According to r²SCAN+rVV10 with HSE06 band edges, the MgTi<sub>2</sub>O<sub>5</sub>(110) [Cmcm]/ScNbO<sub>4</sub>(010) [P2/c] heterojunction has a valence band offset ΔE<sub>v</sub> (positive if lower in ScNbO<sub>4</sub>) of 0.344 eV and a conduction band offset ΔE<sub>c</sub> (positive if lower in ScNbO<sub>4</sub>) of -0.342 eV.

At the HSE06 + spin-orbit coupling level, the junction between GaAs<sub>1−x</sub>P<sub>x</sub> (x = 0.3125) and AlAs<sub>1−x</sub>P<sub>x</sub> (x = 0.4375) grown on AlAs<sub>0.625</sub>P<sub>0.375</sub>(001) shows a conduction band offset ΔE<sub>c</sub> (positive if lower in GaAs<sub>0.6875</sub>P<sub>0.3125</sub>) of -0.335 eV, a valence band offset ΔE<sub>v</sub> (positive if lower in AlAs<sub>0.5625</sub>P<sub>0.4375</sub>) of 0.653 eV, a calculated E<sub>g</sub>(GaAs<sub>0.6875</sub>P<sub>0.3125</sub>) of 1.70 eV and a calculated E<sub>g</sub>(AlAs<sub>0.5625</sub>P<sub>0.4375</sub>) of 2.02 eV.

According to r²SCAN+rVV10, Cmcm NbB(010) on I4/mmm Ba2ZrO4(001), fit 2 (remark: this method failed a lab check: work of separation) has a work of interfacial separation of 1.16 J m-2.

According to r²SCAN+rVV10 with HSE06 band edges, I4/mmm In(101) on Pnma BeAl2O4(100) (remark: this method failed a lab check: a barrier's change between two metals on one substrate) has a Schottky barrier Φ<sub>n</sub> of 4.50 eV and a Schottky barrier Φ<sub>p</sub> of 3.90 eV.

At the r²SCAN+rVV10 level, BaMoO<sub>3</sub>(100) [Pm-3m] deposited on KMgF<sub>3</sub>(100) [Pm-3m], coincidence cell 2 shows a shortest interatomic distance across the interface of 2.28 angstrom and an interface dipole potential of 0.256 eV.

At the r²SCAN+rVV10 with HSE06 band edges level, GeTe(111) [Fm-3m] covered by Sm(0001) [P6<sub>3</sub>/mmc] (remark: this method failed a lab check: a barrier's change between two metals on one substrate; 4f levels left out) shows a Schottky barrier Φ<sub>n</sub> of 0.107 eV and a Schottky barrier Φ<sub>p</sub> of 0.174 eV.

At the r²SCAN+rVV10 level, HfW<sub>2</sub>(100) [Fd-3m] deposited on HfGe<sub>2</sub>(010) [Cmcm] shows a work of interfacial separation of 4.85 J m-2, a shortest interatomic distance across the interface of 2.61 angstrom and a work function of HfW<sub>2</sub> minus that of HfGe<sub>2</sub> of 0.325 eV.

According to r²SCAN+rVV10 with HSE06 band edges, the Zn(10-10)/1L SnO contact (remark: this method failed a lab check: a barrier's change between two contacts, against spectra) has a Schottky barrier Φ<sub>n</sub> of 1.77 eV and a Schottky barrier Φ<sub>p</sub> of 2.21 eV.

According to r²SCAN+rVV10, Li<sub>2</sub>CeP<sub>2</sub>(0001) [P-3m1] deposited on Sb<sub>2</sub>Te<sub>3</sub>(0001) [R-3m] has a work of interfacial separation of 0.415 J m-2, a shortest interatomic distance across the interface of 3.26 angstrom and an interface dipole potential of -0.809 eV.

According to r2SCAN meta-GGA, tetragonal TlInTe2 [I4/mcm] has a mean atomic volume of 34 Å3/atom. In experiments on it, the volume is 32.28 Å³/atom (diffraction).

At the r²SCAN+rVV10 level, Pnma TiB(101) on Pa-3 SrN2O6(100) shows a shortest interatomic distance across the interface of 1.83 angstrom and an interface dipole potential of -0.648 eV.

According to r²SCAN+rVV10 with HSE06 band edges, P63/mcm Ta5N6(0001) on P-3m1 SrMg2As2(0001) (remark: this method failed a lab check: a barrier's change between two metals on one substrate) has a Schottky barrier Φ<sub>n</sub> of 0.606 eV and a Schottky barrier Φ<sub>p</sub> of 1.25 eV.

At the r²SCAN+rVV10 level, P-6m2 InSe(0001) on R-3m CdCl2(0001) shows a work of interfacial separation of 0.232 J m-2, a shortest interatomic distance across the interface of 3.80 angstrom and an interface dipole potential of 0.0558 eV.

At the r²SCAN+rVV10 with HSE06 band edges level, the Li<sub>2</sub>O(111) [Fm-3m]/ZrO<sub>2</sub>(111) [Fm-3m] heterojunction shows a valence band offset ΔE<sub>v</sub> (positive if lower in ZrO<sub>2</sub>) of 2.79 eV and a conduction band offset ΔE<sub>c</sub> (positive if lower in ZrO<sub>2</sub>) of 4.46 eV.

According to r²SCAN+rVV10 with HSE06 band edges, the Ba<sub>2</sub>PCl(0001) [R-3m]/Si(111) [Fd-3m] heterojunction, coincidence cell 3 has a valence band offset ΔE<sub>v</sub> (positive if lower in Si) of -0.0982 eV and a conduction band offset ΔE<sub>c</sub> (positive if lower in Si) of 0.601 eV.

According to r²SCAN+rVV10 with HSE06 band edges, the LiCl(100) [Fm-3m]/La<sub>2</sub>O<sub>2</sub>S(01-11) [P-3m1] heterojunction has a valence band offset ΔE<sub>v</sub> (positive if lower in La<sub>2</sub>O<sub>2</sub>S) of -1.61 eV and a conduction band offset ΔE<sub>c</sub> (positive if lower in La<sub>2</sub>O<sub>2</sub>S) of 2.20 eV.